{"compound": "intermetallic Y2PtNi", "space_group": "P4/mmm", "method": "rev-vdW-DF2", "volume [Å³ per atom]": 20.0}
{"compound": "intermetallic Ag4Al", "space_group": "Immm", "method": "r2SCAN", "remark": "without LO-TO splitting", "highest zone-center phonon [cm⁻¹]": 210}
{"compound": "intermetallic Ru3Zn", "space_group": "P4/mmm", "system": "same cell size and shape as Co3Zn", "method": "r2SCAN", "lowest optical phonon at the zone centre (negative if imaginary) [cm⁻¹]": 188.3}
{"compound": "Tl2HfBr2I4", "space_group": "C2/m", "method": "HSE06", "calculated smallest direct gap [eV]": 3.010}
{"compound": "SrPdSiGe2", "space_group": "Fmm2", "method": "SevenNet-0 (machine-learned potential)", "volume [Å³ per atom]": 20.3}
{"compound": "hexagonal lithium phosphide", "space_group": "P63/mmc", "system": "at 3 GPa", "method": "LDA", "volume [Å³ per atom]": 12.9, "measured": "Li3P (P63/mmc) at ambient pressure: volume 14.63 Å³/atom (167 K, diffraction)"}
{"compound": "ordered In0.6Al0.4As", "space_group": "R3m", "system": "same cell size and shape as In3Al2P5", "method": "HSE06", "calculated smallest direct gap [eV]": 1.627}
{"compound": "WNbSi (tungsten niobium silicide)", "space_group": "Pmmn", "method": "optB88-vdW", "volume [Å³ per atom]": 16.0}
{"compound": "Ta3MoO6 (tantalum molybdenum oxide)", "space_group": "R3", "method": "PBEsol+DMFT", "largest lasting moment of a d shell in the paramagnet [μB]": 0.160, "largest instantaneous moment of a d shell [μB]": 1.564, "mass enhancement of the quasiparticles": 1.043}
{"compound": "NbZrCGe", "space_group": "P-6m2", "method": "rev-vdW-DF2", "formation energy [eV per atom]": -0.75}
{"compound": "Ti3MoAl2C2", "space_group": "P3m1", "method": "PBEsol", "elastic constant C33 [GPa]": 299.5, "elastic constant C44 [GPa]": 129.9, "Poisson's ratio (Hill average)": 0.190, "longitudinal speed of sound in a polycrystal [km/s]": 8.179, "transverse speed of sound in a polycrystal [km/s]": 5.060, "elastic Debye temperature [K]": 699.9}
{"compound": "perovskite potassium trifluorozincate", "space_group": "Pm-3m", "method": "AFQMC", "volume [Å³ per atom]": 13.3, "measured": "volume 13.29 Å³/atom (diffraction)"}
{"compound": "D019 YMg3", "method": "N12-SX", "calculated band gap [eV]": 0.00}
{"compound": "diniobium nitride", "space_group": "R-3m", "system": "at 8 GPa", "method": "r2SCAN", "volume [Å³ per atom]": 13.2}
{"compound": "intermetallic WRuNi2", "space_group": "P4/mmm", "method": "WC", "density of states within about 0.2 eV of the Fermi level [states/eV per atom]": 0.712, "energy relative to the I-4m2 structure [meV/atom]": 8.35}
{"compound": "intermetallic IrCuPt4", "space_group": "I422", "system": "same cell size and shape as IrCuAl4", "method": "MS-PBEl", "density of states within about 0.2 eV of the Fermi level [states/eV per atom]": 1.145}
{"compound": "intermetallic IrPd3", "space_group": "Pm-3m", "method": "MS2", "density of states within about 0.2 eV of the Fermi level [states/eV per atom]": 1.281, "mean Fermi velocity [10⁵ m/s]": 3.789}
{"compound": "intermetallic FeCoNi2", "space_group": "P4/mmm", "system": "-1% biaxial strain parallel to (001)", "method": "PBEsol", "remark": "without LO-TO splitting", "highest zone-center phonon [cm⁻¹]": 297}
{"compound": "ordered Nb0.25Ta0.75", "space_group": "Immm", "system": "at 8 GPa", "method": "MS0", "density of states within about 0.2 eV of the Fermi level [states/eV per atom]": 1.280, "mean Fermi velocity [10⁵ m/s]": 4.828}
{"compound": "Rb2AuF (rubidium gold fluoride)", "space_group": "R-3m", "method": "LDA", "electron effective mass [electron masses]": 0.39}
{"compound": "ordered Cd0.6Hg0.4S", "space_group": "R3m", "method": "r2SCAN", "volume [Å³ per atom]": 25.6}
{"compound": "Ca2Ag3La", "space_group": "P4/mmm", "system": "on the lattice of Ca2Mg3La", "method": "r²SCAN+rVV10", "calculated band gap [eV]": 0.00}
{"compound": "Mg2Zn2SnWO8", "space_group": "C2/m", "method": "SevenNet-l3i5 (machine-learned potential)", "volume [Å³ per atom]": 11.9}
{"compound": "VTaCO", "space_group": "P-6m2", "method": "PBEsol", "density of states within about 0.2 eV of the Fermi level [states/eV per atom]": 0.685, "mean Fermi velocity [10⁵ m/s]": 3.079, "Drude plasma energy (mean over directions) [eV]": 4.409, "Drude plasma energy (in the basal plane) [eV]": 4.241, "Drude plasma energy (along c) [eV]": 4.728, "resistivity times mean free path, ρλ (mean over directions) [10⁻¹⁶ Ω m²]": 9.851}